In the lab, MnAu2 (I4/mmm) shows a = 3.363 Å (body-centred tetragonal, powder, Debye-Scherrer X-ray diffraction). Calculations on MnAu2 [I4/mmm] with GGA-PBE yield a cell parameter a of 3.397 angstrom and a lattice constant c of 8.791 angstrom.
With PBE+D3(BJ), we obtain for WMoS₃Te [Pmn2₁, orthorhombic] a cell parameter a of 3.240 angstrom, a unit-cell parameter b of 5.566 angstrom, a lattice constant c of 12.72 angstrom, a theoretical density of 7.292 g/cm³, a mean nearest-neighbour distance of 2.452 angstrom and an average layer-to-layer distance of 6.358 angstrom.
Calculations on N substituting for O (site 3 of 4) in WMoO6 [Cmm2] (4.17% N) with GGA-PBEsol yield a cell parameter a of 10.75 angstrom, a unit-cell parameter b of 10.77 angstrom, a lattice constant c of 3.876 angstrom, a mean dopant–neighbour distance over the 2 closest atoms of 1.922 angstrom and a ΔV_atom/V_atom of 0.442 %.
With PBE+D3(BJ), we obtain for SnSSe [C2/m] a cell parameter a of 13.47 angstrom, a unit-cell parameter b of 3.759 angstrom, a lattice constant c of 6.491 angstrom, a theoretical density of 5.284 g/cm³, a mean nearest-neighbour distance of 2.629 angstrom and an interaxial angle β in the conventional cell of 118.6 °.
Calculations on V₄GeS₈ [I4̄m2, tetragonal] with GGA-PBE yield a cell parameter a of 6.863 angstrom and a lattice constant c of 9.706 angstrom.
With GGA-PBEsol, we obtain for Sc₄CdPb [P6̄m2, hexagonal] a cell parameter a of 5.007 angstrom, a lattice constant c of 6.184 angstrom, a theoretical density of 6.177 g/cm³, a mean nearest-neighbour distance of 2.951 angstrom and a smallest interatomic separation of 2.891 angstrom.
Calculations on the Ag_Zn defect in ordered Mg₀.₅Zn₀.₅O [P3m1, trigonal] (site fraction 1/9) with GGA-PBE yield a cell parameter a of 3.309 angstrom, a lattice constant c of 5.264 angstrom, a mean dopant–neighbour distance over the 4 closest atoms of 2.237 angstrom and a ΔV_atom/V_atom of 1.654 %.
With PBE+D3(BJ), we obtain for Sb substituting for Te in In3GaTeSe3 [P3m1] (1 in 4) a cell parameter a of 4.060 angstrom, a lattice constant c of 16.51 angstrom, a mean dopant–neighbour distance over the 3 closest atoms of 2.605 angstrom and a ΔV_atom/V_atom of -0.494 %.
With GGA-PBE, we obtain for Ga substituting for Cd in CdZnSe2 [R3m] (1 in 7) a cell parameter a of 4.214 angstrom, a lattice constant c of 20.76 angstrom, a mean dopant–neighbour distance over the 4 closest atoms of 2.501 angstrom and a ΔV_atom/V_atom of -0.064 %.
In the lab, BaGa2As2 (P21/c) shows a = 7.495 Å (single crystal, single-crystal X-ray diffraction, on the paper's own axes). In the lab, BaGa2As2 (phase not stated) shows a density of 5.53 g/cm³ (200 K, calculated from X-ray cell). Calculations on BaGa₂As₂ [P2₁/c, monoclinic] with GGA-PBE yield a cell parameter a of 7.625 angstrom, a unit-cell parameter b of 10.12 angstrom, a lattice constant c of 7.719 angstrom, a theoretical density of 5.274 g/cm³, a mean nearest-neighbour distance of 2.701 angstrom and an interaxial angle β in the conventional cell of 115.6 °.
With GGA-PBEsol, we obtain for Cd₂Zn₂S₃Se [P3m1, trigonal] a cell parameter a of 3.993 angstrom and a lattice constant c of 13.19 angstrom.
Calculations on the As_Se defect in ordered CdSe₀.₅Te₀.₅ [P3m1, trigonal] (site fraction 1/9) with r²SCAN yield a cell parameter a of 4.473 angstrom, a lattice constant c of 7.370 angstrom, a mean dopant–neighbour distance over the 4 closest atoms of 2.592 angstrom and a ΔV_atom/V_atom of -0.299 %.
Calculations on the As_Si defect in C40 niobium disilicide (dopant: As, 16.7%) with GGA-PBE yield a cell parameter a of 4.844 angstrom, a lattice constant c of 6.644 angstrom, a mean dopant–neighbour distance over the 14 closest atoms of 2.894 angstrom and a ΔV_atom/V_atom of 1.847 %.
Experimentally, CoFe (Pm-3m) has a = 2.857 Å (CsCl type) and a density of 8.23 g/cm³ (wairauite, calculated from X-ray cell). With GGA-PBE, we obtain for B2 CoFe [Pm3̄m, cubic] a cell parameter a of 2.850 angstrom, a theoretical density of 8.232 g/cm³, a mean nearest-neighbour distance of 2.468 angstrom and a smallest interatomic separation of 2.468 angstrom.
Experiment gives PdS2 (Pbca) a = 5.46, b = 5.541, c = 7.531 Å (diffraction, on the paper's own axes) and a density of 4.71 g/cm³ (orthorhombic). Calculations on palladium disulfide [Pbca, orthorhombic] with LDA yield a cell parameter a of 5.471 angstrom, a unit-cell parameter b of 5.531 angstrom, a lattice constant c of 6.943 angstrom, a theoretical density of 5.391 g/cm³, a mean nearest-neighbour distance of 2.155 angstrom and a smallest interatomic separation of 2.077 angstrom.
Measurements on Y2Si2O7 (C2/m) find a = 6.873, b = 8.97, c = 4.718 Å (298 K, on the paper's own axes). With GGA-PBEsol, we obtain for thortveitite-type yttrium pyrosilicate a cell parameter a of 6.859 angstrom, a unit-cell parameter b of 8.961 angstrom, a lattice constant c of 4.748 angstrom and an interaxial angle β in the conventional cell of 101.8 °.
Calculations on ordered InP₀.₅As₀.₅ [P4̄m2, tetragonal] with LDA yield a cell parameter a of 4.182 angstrom and a lattice constant c of 5.911 angstrom.
Experimentally, ZrSi2 (Cmcm) has a = 3.697, b = 14.74, c = 3.666 Å (powder, Debye-Scherrer X-ray diffraction, on the paper's own axes) and a density of 4.9 g/cm³ (300 K). Calculations on zirconium disilicide [Cmcm, orthorhombic] with GGA-PBEsol yield a cell parameter a of 3.676 angstrom, a unit-cell parameter b of 14.57 angstrom, a lattice constant c of 3.658 angstrom, a theoretical density of 4.995 g/cm³, a mean nearest-neighbour distance of 2.567 angstrom and a smallest interatomic separation of 2.411 angstrom.
Calculations on spinel zinc indate [Fd3̄m, cubic] with GGA-PBEsol yield a cell parameter a of 8.917 angstrom.
Experiment gives Y2CoGa8 (P4/mmm) a = 4.249, c = 11.053 Å (tetragonal Ho2CoGa8 type, powder XRD). With LDA, we obtain for Y₂CoGa₈ [P4/mmm, tetragonal] a cell parameter a of 4.124 angstrom and a lattice constant c of 10.86 angstrom.
Calculations on the Zn_Mg defect in kieserite-type MgH₂SeO₅ (site fraction 1/4) with GGA-PBEsol yield a cell parameter a of 6.877 angstrom, a unit-cell parameter b of 8.201 angstrom, a lattice constant c of 7.635 angstrom, a mean dopant–neighbour distance over the 6 closest atoms of 2.103 angstrom and a ΔV_atom/V_atom of -0.160 %.
Calculations on NaScBi₂Sb₂ [Amm2, orthorhombic] with GGA-PBE yield a cell parameter a of 4.370 angstrom, a unit-cell parameter b of 4.572 angstrom and a lattice constant c of 16.96 angstrom.
With GGA-PBEsol, we obtain for the Si_Sb defect in SbTe₂ [P3̄m1, trigonal] (site fraction 1/9) a cell parameter a of 4.288 angstrom, a lattice constant c of 5.664 angstrom, a mean dopant–neighbour distance over the 6 closest atoms of 2.827 angstrom and a ΔV_atom/V_atom of -1.986 %.
Calculations on Ti substituting for Ca in CaScPt4 [F-43m] (1 in 4) with GGA-PBEsol yield a cell parameter a of 7.468 angstrom, a mean dopant–neighbour distance over the 16 closest atoms of 3.095 angstrom and a ΔV_atom/V_atom of -1.740 %.
With GGA-PBE, we obtain for the N_C defect (site 1 of 2) in 4H-silicon carbide (site fraction 1/16) a cell parameter a of 3.092 angstrom, a lattice constant c of 10.09 angstrom, a mean dopant–neighbour distance over the 4 closest atoms of 1.930 angstrom and a ΔV_atom/V_atom of -0.511 %.
Measurements on W (Im-3m) find a = 3.165 Å (bcc, 298 K). Calculations on W [Im-3m] with GGA-PBEsol yield a cell parameter a of 3.153 angstrom.
In the lab, LuCu5 (F-43m) shows a = 6.97 Å (powder). With r²SCAN, we obtain for LuCu5 [F-43m] a cell parameter a of 6.905 angstrom.
Calculations on Fe₂Co₃Ni₃ [P4mm, tetragonal] with GGA-PBEsol yield a cell parameter a of 3.486 angstrom and a lattice constant c of 6.951 angstrom.
With PBE+D3(BJ), we obtain for WMoSe4 [Pmmn] a cell parameter a of 3.280 angstrom, a unit-cell parameter b of 12.76 angstrom, a lattice constant c of 5.682 angstrom, a theoretical density of 8.321 g/cm³, a mean nearest-neighbour distance of 2.531 angstrom and an average layer-to-layer distance of 6.378 angstrom.
Calculations on the Sb_Ti defect in TiPN₃ [Amm2, orthorhombic] (site fraction 1/6) with r²SCAN yield a cell parameter a of 2.842 angstrom, a unit-cell parameter b of 5.359 angstrom, a lattice constant c of 8.452 angstrom, a mean dopant–neighbour distance over the 5 closest atoms of 2.027 angstrom and a ΔV_atom/V_atom of 1.194 %.
Calculations on ordered Ga₀.₅Al₀.₅N [P3m1, trigonal] with GGA-PBE yield a cell parameter a of 3.173 angstrom and a lattice constant c of 10.28 angstrom.
Calculations on the Ge_Tl defect (site 5 of 5) in Li₆CdTl₅ [P3m1, trigonal] (site fraction 1/15) with GGA-PBEsol yield a cell parameter a of 4.763 angstrom, a lattice constant c of 12.14 angstrom, a mean dopant–neighbour distance over the 14 closest atoms of 3.062 angstrom and a ΔV_atom/V_atom of -1.446 %.